Compound & Symmetry & Case & Theory & Remark & Result & measured \\
\hline
HfPd$_{2}$P$_{2}$(11$\bar{2}$0) surface & #164 & 3.9 Å slab & LDA & - & theoretical bandgap energy 0.00 eV & - \\
Zr$_{2}$Rh$_{2}$Au & #127 & - & GGA-PBEsol & - & theoretical bandgap energy 0.00 eV & - \\
ordered WSe$_{0.5}$Te$_{1.5}$ & #187 & neutral Se on the W site (site 3 of 3), 48-atom supercell & r²SCAN+rVV10 & - & average outward movement of the atoms coordinating the defect site 0.310 Å; maximum change in position of a host atom 0.538 Å & - \\
germanium(II) sulfide & #156 & two-dimensional crystal, 1 ML & EV93 & doubtful & ionization potential (IP) 6.26 eV & GeS (orthorhombic (GeS-type, Pnma)): ionisation energy = 5.7 eV (photoemission) \\
Sr4HfCoO8 & Cmmm & neutral Sr vacancy (site 1 of 2), 28-atom cell & GGA-PBEsol & - & DOS within ~0.4 eV of E$_{F}$ 0.395 states/eV per atom; near-E$_{F}$ spin polarization -75.22 %; M$_{tot}$ per cell 4 μB; max. atomic spin moment m$_{s}$ 1.209 μB & - \\
CaMgNbN3 & C2 & - & TPSS & doubtful: the cell and its end members may not have kept one structure & Ca$_{2}$NbN$_{3}$–Mg$_{2}$NbN$_{3}$ mixing energy (C2/c endmembers as reference) 66.20 meV/atom & - \\
ordered GeSe$_{0.5}$Te$_{0.5}$ & #26 & two-dimensional crystal, 2-layer-thick film & HSE & doubtful: the cells may differ in a second way, such as a distortion that only some of them made, so their differences needn't come from the stated change & theoretical bandgap energy 0.89 eV & - \\
BaLa2ZnS5 & I4/mcm & - & r²SCAN & - & unit-cell parameter a 8.008 Å; c 13.68 Å & a = 7.982, c = 13.671 Å (tetragonal) \\
Cu$_{4}$Ga$_{3}$AlO$_{8}$ & #10 & - & HSE & - & theoretical widest gap in the density of states around E$_{F}$ 2.671 eV; theoretical energy of the lowest unoccupied state relative to the highest occupied state 2.671 eV & - \\
Sn4GeSi7 & Cm & neutral Sn vacancy (site 4 of 4), 36-atom cell & r²SCAN & - & DOS within ~0.4 eV of E$_{F}$ 0.100 states/eV per atom & - \\
Sr$_{2}$Mg$_{6}$Zn$_{3}$(10$\bar{1}$0) surface & #189 & 7.4 Å slab & HSE & - & E$_{vac}$ − E$_{F}$ 3.15 eV & - \\
CoNi$_{3}$ & #123 & - & GGA-PBEsol & - & unit-cell parameter a 2.440 Å; c 6.961 Å; crystallographic density D$_{x}$ 9.413 g/cc; avg. NN distance r$_{NN}$ 2.440 Å; minimum interatomic distance 2.440 Å & - \\
Ni$_{4}$AgAl$_{5}$ & #123 & neutral Ni on the Ag site, 40-atom supercell & MS0 & - & DOS within ~0.4 eV of E$_{F}$ 0.365 states/eV per atom & - \\
La$_{4}$Pt & #87 & - & r²SCAN & - & DOS within ~0.4 eV of E$_{F}$ 1.249 states/eV per atom & - \\
Ti$_{4}$Cr$_{2}$C$_{3}$N$_{3}$ & #156 & Cl incorporated on the C sublattice (site 3 of 3), on 1 of 12 sublattice sites & GGA-PBEsol & - & unit-cell parameter a 3.006 Å; c 14.44 Å; doped-site bond distance d$_{avg}$, averaged over the 6 nearest neighbours 2.351 Å; per-atom volume change ΔV/V$_{0}$ 1.735 % & - \\
KInI$_{3}$ & #146 & - & PET-OMAD-S+D3(BJ) (machine-learned potential) & - & formation enthalpy -1.15 eV per atom & - \\